[r2SCAN+U] Li3NiF6 (space group #12) (remark: the magnetic order is undecided): largest local moment = 1.73 μ_B, net magnetization = 0.12 T, energy gain of the FM state over the most stable alternative spin configuration = 0.0 meV per magnetic atom
[r2SCAN+U] NbMoO2F4 (space group #44): largest local moment = 1.63 μ_B, net magnetization = 0.00 T, energy gain of the FM state over the most stable alternative spin configuration = -18.6 meV per magnetic atom
[r2SCAN] Sc2Bi (space group P4/nmm): largest local moment = 0.37 μ_B, net magnetization = 0.07 T, magnitude of the spin polarization at the Fermi level = 11 %, energy gain of the FM state over the most stable alternative spin configuration = 3 meV per magnetic atom
[r2SCAN+U] Co2F7 (space group #2) (remark: the magnetic order is undecided): largest local moment = 3.27 μ_B, net magnetization = 0.10 T, energy gain of the FM state over the most stable alternative spin configuration = -8 meV per magnetic atom
[r2SCAN] Ce2FeRu3 (space group #166): largest local moment = 2.82 μ_B, net magnetization = 0.00 T, magnitude of the spin polarization at the Fermi level = 0.0 %, energy gain of the FM state over the most stable alternative spin configuration = -30 meV per magnetic atom
[r2SCAN+U] FeVO(PO4) (space group #15): largest local moment = 3.52 μ_B, net magnetization = 0.26 T, energy gain of the FM state over the most stable alternative spin configuration = -4 meV per magnetic atom
[PBEsol] NaMn2CrO6 (space group #15) (remark: the magnetic order is undecided): largest local moment = 2.27 μ_B, net magnetization = 0.00 T, energy gain of the FM state over the most stable alternative spin configuration = -95 meV per magnetic atom
[r2SCAN] NaVSe2 (space group #166): largest local moment = 1.87 μ_B, net magnetization = 0.28 T, energy gain of the FM state over the most stable alternative spin configuration = 3 meV per magnetic atom
[r2SCAN] UAsP (space group P4/nmm): largest local moment = 1.71 μ_B, net magnetization = 0.00 T, magnitude of the spin polarization at the Fermi level = 0.0 %, energy gain of the FM state over the most stable alternative spin configuration = -39.4 meV per magnetic atom
[r2SCAN+U] Mn2TiMoO6 (space group #146) (remark: the magnetic order is undecided): largest local moment = 4.16 μ_B, net magnetization = 0.00 T, energy gain of the FM state over the most stable alternative spin configuration = -49.9 meV per magnetic atom
[HSE06] Ni(OH)2 (space group Pmn21): largest local moment = 1.71 μ_B, net magnetization = 0.00 T, energy gain of the FM state over the most stable alternative spin configuration = -22 meV per magnetic atom; vs measured: Ni(OH)2 (beta, brucite type, P-3m1): ordered moment 2 μB (powder, for Ni, neutron diffraction)
[r2SCAN+U] Ba12Cr10O25(BO3)2 (space group #187) (remark: the magnetic order is undecided): largest local moment = 2.33 μ_B, net magnetization = 0.01 T, magnitude of the spin polarization at the Fermi level = 24 %, energy gain of the FM state over the most stable alternative spin configuration = -83 meV per magnetic atom
[r2SCAN] La2Co3Ga (space group #166): largest local moment = 1.74 μ_B, net magnetization = 0.41 T, magnitude of the spin polarization at the Fermi level = 10 %, energy gain of the FM state over the most stable alternative spin configuration = 10 meV per magnetic atom
[r2SCAN+rVV10] TaSeS (space group #186) (remark: the magnetic order is undecided): largest local moment = 0.33 μ_B, magnitude of the spin polarization at the Fermi level = 46 %
[r2SCAN] URhSi (space group #189) (remark: the magnetic order is undecided): largest local moment = 1.88 μ_B, net magnetization = 0.00 T, magnitude of the spin polarization at the Fermi level = 0.0 %, energy gain of the FM state over the most stable alternative spin configuration = -1 meV per magnetic atom; vs measured: URhSi (Pnma): ordered moment 0.5 μB (for U), saturation moment per atom 0.1667 μB (single crystal, 1.5 K, magnetization)
[PBE] NbVCl6 (space group #43): largest local moment = 2.09 μ_B, net magnetization = 0.23 T, magnitude of the spin polarization at the Fermi level = 100 %, energy gain of the FM state over the most stable alternative spin configuration = 1 meV per magnetic atom